formula & space group & case & theory & remark & result & expt. \\
\hline
Nb3Ir & Pm-3n & Na substituting for Nb, 1 in 24 & r2SCAN+SOC & - & density of states within about 0.4 eV of the Fermi energy 0.639 states/eV per atom & - \\
RuIr5 & Cmmm & - & DFT-r2SCAN & - & average volume per atom 14 Å^3/atom & - \\
TlPO3 & P21/c & (001) surface, 6.0 Å film & N12 & doubtful: it includes the strain energy of another functional's geometry & surface energy σ 0.1 J m⁻² & - \\
CsRbZn2P2(11-20) surface & P-3m1 & 6.1 Å thick layer & DFT-HSE06 & - & surface energy σ 0.4 J m⁻² & - \\
Sc2Co3CuAu3 & Cm & - & BEEF-vdW & doubtful: it includes the strain energy of another functional's geometry & mixing enthalpy with respect to Fmmm Sc2Co3Cu4 and Fmmm Sc2Co3Au4 -13.13 meV/atom & - \\
Ba5SnGe2 & Fmmm & - & optB88-vdW & - & density of states within about 0.4 eV of the Fermi energy 0.597 states/eV per atom & - \\
Sr2RhPt3Si4 & P-4m2 & La_Sr, 1 out of 8 & MACE-MPA-0 (machine-learned potential) & - & substitutional energy -1.0 eV & - \\
Y3IrCuNiAl3 & P-6 & - & DFT-HSE06 & - & calculated bandgap energy 0.0 eV & - \\
ZnInNO(010) surface & Pmc21 & 5.8 Å thick layer & DFT-r2SCAN & doubtful: the cells may differ in a second way, such as a distortion that only some of them made, so their differences needn't come from the stated change & ionization potential 5.4 eV & - \\
Ag3Cu & R-3m & - & MACE-MPA-0 (machine-learned potential) & without LO-TO splitting & ω_max(Γ) 210 cm^-1 & - \\
V3Mo4 & R-3 & Hf substituting for Mo (next to 2 Mo and 6 V), 1 in 16 & DFT-PBEsol & - & substitutional energy 0.7 eV & - \\
CdHg2Zn2Te5(010) surface & R3m & 6.7 Å thick layer & DFT-r2SCAN & - & ionization potential 5.3 eV & - \\
delta-gallium selenide & P63mc & - & DD-RSH-CAM & - & calculated widest band gap in the vicinity of the Fermi level 2.139 eV; calculated HOMO-LUMO energy gap ΔE_HL 2.139 eV & GaSe (P63mc): band gap = 2.3 eV (film, 3 layers, 77 K, scanning tunnelling spectroscopy) \\
BaGa2Se4 & Cccm & I_Se (site 1 of 2), 1 out of 16 & DFT-r2SCAN & - & lattice parameter a 6.367 Å; unit cell dimension b 11.45 Å; lattice parameter c 11.53 Å; average bond length at the dopant site (2 nearest neighbors) 2.839 Å; relative change in volume per atom 2.051 % & - \\
Y2IrNiAl & Imm2 & - & OFR2 & doubtful: it includes the strain energy of another functional's geometry & formation enthalpy -0.8 eV/atom & - \\
elpasolite cesium sodium lanthanum chloride & Fm-3m & - & HSE06@PBE & - & calculated bandgap energy 6.7 eV & - \\
Bi2MnNiO6 & P21/c & Sb substituting for Bi, 1 in 8 & DFT-PBEsol & - & substitutional energy 0.4 eV & - \\
MgBi2O6 & P42/mnm & Pb substituting for Bi, 1 in 8 & r2SCAN+rVV10 & - & substitutional energy 1.8 eV & - \\
Co2Ag3Al3(010) surface & Cm & 4.3 Å thick layer & DFT-r2SCAN & - & net spin moment 0.4 μB per atom & - \\
FePdNi3(100) surface & P-1 & 8.2 Å thick layer & HSE12s & - & density of states within about 0.2 eV of the Fermi energy 0.207 states/eV per atom; DOS spin polarization near E_F 4.30 %; maximum atom-resolved spin moment 3.506 Bohr magnetons & - \\
V6Ga2CN & C2/m & - & DFT-PBEsol & - & density of states within about 0.4 eV of the Fermi energy 0.733 states/eV per atom; mixing enthalpy with respect to Cmcm V3GaC and Cmcm V3GaN -1.454 meV/atom & - \\
CsAuH3(100) surface & I4/mmm & 6.2 Å thick layer & HSEsol & - & calculated minimum direct energy gap 4.353 eV & - \\
Hf2Ti4In3 & C2/m & - & DFT-r2SCAN & - & density of states within about 0.2 eV of the Fermi energy 0.751 states/eV per atom & - \\
Hf3ZrTaS10 & P3m1 & neutral V_S (site 4 of 10), simulation box of 45 atoms & rVV10 & - & density of states within about 0.4 eV of the Fermi energy 0.222 states/eV per atom & - \\
CoNi7 & Fm-3m & neutral V_Ni (next to 12 Ni), simulation box of 32 atoms & DFT-r2SCAN & - & density of states within about 0.4 eV of the Fermi energy 1.084 states/eV per atom; DOS spin polarization near E_F -74.43 %; net μ_spin per cell 27.08 Bohr magnetons; maximum atom-resolved spin moment 1.958 Bohr magnetons & - \\
TiVNi2Ge4 & I4/mmm & - & WC & - & calculated bandgap energy 0.0 eV & - \\
TiSn3S6Te2 & P3m1 & Cl_S (site 3 of 6), 1 out of 24 & HSE06+D3(BJ) & doubtful & density of states within about 0.4 eV of the Fermi energy 0.222 states/eV per atom & - \\
Sr4GaSi3 & Pmm2 & Pb_Ga, 1 out of 4 & r2SCAN+rVV10 & - & substitutional energy 0.0 eV & - \\
YAg2Al & Fm-3m & Au substituting for Ag, 1 in 32 & TM & doubtful: it includes the strain energy of another functional's geometry & substitutional energy -0.7 eV & - \\
HfTiSe2Te2 & P-3m1 & neutral Se-on-Te antisite, 54-atom cell, from the pure elements & MS1 & doubtful: it includes the strain energy of another functional's geometry & defect formation enthalpy ΔH_f -0.8 eV & - \\
TiGa2 & - & (001) film, ca. 12 Å thick, outermost gallium exchanged for aluminum & DFT-HSE06 & - & electron work function 4.2 eV & - \\
Ni3In(100) surface & I4/mmm & 3.8 Å thick layer & vdW-DF-C09 & - & electron work function 4.5 eV & - \\